HSE run on Li3Sb [Fm-3m] finished: computed least direct gap = 3.03 eV [experimental value: Li3Sb (Fm-3m): smallest direct gap 3.1 eV (film, optical)]
r²SCAN run on chalcopyrite CdGeAs2 finished: formation energy = -0.15 eV per atom [experimental value: formation enthalpy -64.8 kJ/mol, or -0.168 eV/atom]
isotropic Eliashberg theory in PBEsol run on TiNb10Cu [P4mm, no. 99] finished: superconducting temperature by isotropic Eliashberg theory = 13.5 K
the Bethe-Salpeter equation (on r2SCAN's bands) run on brucite Mg(OH)2 [P-3m1, no. 164] finished: binding energy of the lowest singlet exciton by the Bethe-Salpeter equation = 0.905 eV, height of the first bright exciton above the lowest singlet = 0.000 meV, separation of the lowest singlet from the first that isn't dark = 0.000 meV, total oscillator strength of the first bright exciton = 5.64 per nm³, best-polarised oscillator strength of the first bright exciton = 8.5 per nm³, height of the lowest singlet exciton above the lowest triplet = 193.4 meV
r²SCAN run on Ti3Se3S [P6_3/m, no. 176] finished: net magnetic moment = 0.00 μB per atom
GGA-PBEsol run on SrRhIr [Imma, no. 74] finished: logarithmic mean energy of the phonons that couple = 6.0 meV, London penetration depth without defects = 92 nm, coherence length without defects = 8 nm, spread of the superconducting gap over the Fermi surface = 82 %, product of λ and the phonons' mean square energy = 145 meV²
r2SCAN+rVV10 run on Ag2GeS3 [Cmc21] finished: density = 4.85 g/cm³, cohesive energy = 3.55 eV/atom [experimental value: density 4.82 g/cm³ (orthorhombic, experimental)]
GGA-PBEsol run on ScTiN [R-3m] (remark: the magnetic order is undecided) finished: net magnetic moment = 0.06 μB per atom
DFT-LDA run on Na5F7 [R-3m, no. 166] finished: volume = 12.0 Å³ per atom
r2SCAN+rVV10 run on Ba3WO3N2 [I4cm, no. 108] finished: density = 6.79 g/cm³, energy above competing phases = -25 meV/atom, cohesive energy = 5.91 eV/atom
a learned potential, on a structure that the potential relaxed and DFT didn't run on Ir3CuB [R3c, no. 161] finished: volume by a learned potential, on a structure that it relaxed and DFT didn't = 12.64 Å³ per atom, formation energy by a learned potential, on a structure that it relaxed and DFT didn't = 0.270 eV per atom, energy above rivals by a learned potential, on a structure that it relaxed and DFT didn't = 370 meV per atom
r²SCAN run on YbAuTl [P-62m, no. 189] finished: net magnetic moment = 0.00 μB per atom
GW (G0W0@r2SCAN) run on Li2NbOF5 [Cm] finished: computed band gap = 8.01 eV
r²SCAN run on ScTiPt2 [Fm-3m, no. 225] finished: formation energy = -1.04 eV per atom
r2SCAN+rVV10 run on YGaO [Cmcm, no. 63] finished: least plasma energy over polarisations = 0.58 eV, share of sunlight that a flat surface absorbs = 48 %, plasmonic quality −ε1/ε2 at 1064 nm = 3.66, reflectance at 1064 nm = 70 %, transmittance of daylight through a film 10 nm thick = 63 %, contrast of the reflectance between polarisations at 1064 nm = 68 points
r²SCAN run on Pb2DySbO6 [R-3, no. 148] finished: volume = 14.4 Å³ per atom